{"compound": "RuCoPtSi6", "space_group": "Imm2", "method": "GGA-PBEsol", "average volume per atom [Å³/atom]": 14}
{"compound": "SnSi3O8", "space_group": "C2/m", "system": "C2/m order", "method": "GGA-PBEsol", "average volume per atom [Å³/atom]": 9}
{"compound": "InLuO3", "space_group": "P3m1", "method": "MACE-MPA-0 (machine-learned potential)", "average volume per atom [Å³/atom]": 13}
{"compound": "Mo4S7Se", "space_group": "Cm", "system": "+1.5% uniaxial strain along [010]", "method": "GFN1-xTB (tight binding)", "remark": "doubtful: it relaxed to a cell whose proportions differ from the given one's by over 8%", "average volume per atom [Å³/atom]": 18}
{"compound": "Sr2ZrTiO6", "space_group": "P4mm", "system": "at 2 GPa", "method": "rigid-ion Morse (force field)", "remark": "doubtful", "average volume per atom [Å³/atom]": 13}
{"compound": "YSc2N3", "space_group": "Immm", "system": "at 6 GPa", "method": "PET-OMAD-S (machine-learned potential)", "average volume per atom [Å³/atom]": 12}
{"compound": "tin(IV) oxide (SnO2)", "space_group": "C2", "method": "MACE-MPA-0 (machine-learned potential)", "average volume per atom [Å³/atom]": 28, "lab value": "SnO2 (P42/mnm): volume 11.92 Å³/atom (diffraction)"}
{"compound": "Ag3Cu3Sn2", "space_group": "Pm", "system": "-0.75% uniaxial strain along [010]", "method": "DFT-LDA", "average volume per atom [Å³/atom]": 16}
{"compound": "HfZr2TiN4", "space_group": "Pmm2", "system": "+0.75% uniaxial strain along [100]", "method": "PET-MAD-S 1.6 (machine-learned potential)", "average volume per atom [Å³/atom]": 11}
{"compound": "La2YScO6", "space_group": "P3m1", "method": "GGA-PBE", "average volume per atom [Å³/atom]": 15}
{"compound": "Ta3W2Pt5", "space_group": "P4/mmm", "system": "-2.25% biaxial strain in the (001) plane", "method": "GGA-PBEsol", "average volume per atom [Å³/atom]": 15}
{"compound": "Ga2SeS", "space_group": "P-6m2", "system": "-2.4% biaxial strain in the (0001) plane", "method": "r²SCAN+rVV10", "average volume per atom [Å³/atom]": 22}
{"compound": "AlBNSb", "space_group": "R3m", "method": "GGA-PBEsol", "average volume per atom [Å³/atom]": 14}
{"compound": "WTiRu2O8", "space_group": "P2/m", "system": "+1.5% uniaxial strain along [001]", "method": "r²SCAN", "average volume per atom [Å³/atom]": 11}
{"compound": "SbNbCl8", "space_group": "C2/m", "system": "at 0.5 GPa", "method": "PBE+D3(BJ)", "average volume per atom [Å³/atom]": 26}
{"compound": "GeSi11", "space_group": "Cm", "method": "MACE-MPA-0 (machine-learned potential)", "average volume per atom [Å³/atom]": 21}